Computed values

compound, symmetry, system, theory, remark, result, measured
monoclinic ordered MnCoSi₀.₇₅Ge₀.₂₅, Pm, -, PBE, -, largest on-site spin moment 3.010 μ_B, -
rhombohedral SrTiO₃, R3m, -, PBE, -, static εr 119.1, SrTiO3 (Pm-3m): static permittivity 290 (dielectric spectroscopy up to GHz)
rhombohedral Lu₂O₃, R-3c, -, r²SCAN, -, theoretical minimum direct band gap 4.582 eV, Lu2O3 (Ia-3): band gap 5.5 eV (optical edge)
trigonal ordered MoS₀.₅SeTe₀.₅, P3m1, -1.5% strain applied along the [0001] axis, MACE-MPA-0+D3(BJ) (machine-learned potential), -, E_strain 0.817 meV atom⁻¹; tension-positive uniaxial stress -0.874 GPa, -
trigonal GeBi₂Ga₂Te₇, P3m1, -, r2SCAN+rVV10, doubtful: two programs disagree under rev-vdW-DF2, lattice constant c 23.92 Å, -
trigonal In₂BNAs₂, P3m1, -, PBEsol, -, mean atomic volume 19.1 A^3/atom, -
ZrSe2, P-3m1, -, MACE-MPA-0 (machine-learned potential), doubtful: it includes the strain energy of another functional's geometry, E − E(P42/nmc) -257.7 meV atom⁻¹, -
Heusler MnNi₂Sb, -, -, PBEsol, -, lattice parameter a 5.969 Å; calculated density 9.185 g/cm3; mean nearest-neighbor separation 2.585 Å, a = 6.013 Å (Cu2AlMn type (L21))
rhombohedral HfZr₂NbN₄, R3m, -0.75% strain applied along the [0001] axis, MACE-MPA-0 (machine-learned potential), -, mean atomic volume 11.8 A^3/atom, -
rhombohedral ordered Mg₀.₅Zn₀.₅SnO₃, R3, (11-20) in-plane biaxial strain of +1%, PBE, -, effective mass of electrons 0.23 m₀, -
orthorhombic TaTiW₂, Pmmm, -, PBEsol, -, mean atomic volume 16.1 A^3/atom, -
wurtzite GaN, P6₃mc, -, SevenNet-0 (machine-learned potential), -, mean atomic volume 11.7 A^3/atom, volume 11.52 Å³/atom (diffraction)
L12 Pd₃Au, -, "biaxially strained by +2% in the (110) plane, cell otherwise fixed", PET-OMAD-S (machine-learned potential), -, E_strain 13.74 meV atom⁻¹; mean in-plane normal stress in the tension-positive convention 7.173 GPa, -
RbNa5S6, Amm2, +1.5% biaxial strain in the (010) plane, LDA, -, maximum first-shell bond length around sulfur 2.151 Å; strain component in the direction normal to (010) -1.242 %, -
HfZrTi2O8, C2/m, -0.5% biaxial strain in the (100) plane, PBEsol, -, mean atomic volume 11.4 A^3/atom, -
GaIn2N3, Cmcm, -, r2SCAN+rVV10, -, hole effective mass (harmonic mean over directions) 0.214 m₀, -
tetragonal ordered Ba₀.₅Ca₀.₅SnO₃, P4/mmm, -, r²SCAN, doubtful, hole effective mass (harmonic mean over directions) 1.039 m₀, -
rhombohedral ordered In₀.₇₅Ga₀.₂₅Sb₀.₂₅As₀.₇₅, R3m, (0001) in-plane biaxial strain of -1%, PBE, -, E_strain 2.041 meV atom⁻¹; mean in-plane normal stress in the tension-positive convention -1.085 GPa, -
ZrSn2S6, -, sheet, WC, -, theoretical minimum direct band gap 1.373 eV, -
W₂MoS₆, -, "two-dimensional crystal, +2.4% uniaxial strain along the shortest lattice vector", PBEsol, -, in-plane transverse strain -0.532 %, -
cubic CdSe, F-43m, in the unit cell of CdS, Stillinger-Weber (force field), -, K0 72 GPa, "unstrained CdSe (wurtzite, P63mc): bulk modulus 53 GPa"
trigonal Sr₂GeMnO₆, P-3m1, 6 GPa, r²SCAN, not the ground state, net spin moment 0.30 μB per atom, -
In4Se3, Pnnm, +3.6% biaxial strain in the (001) plane, HSE03, -, theoretical electronic band gap 0.44 eV, unstrained In4Se3 (Pnnm): band gap 0.65 eV
SnSi, P21, -, PBEsol, -, mean atomic volume 22.9 A^3/atom, -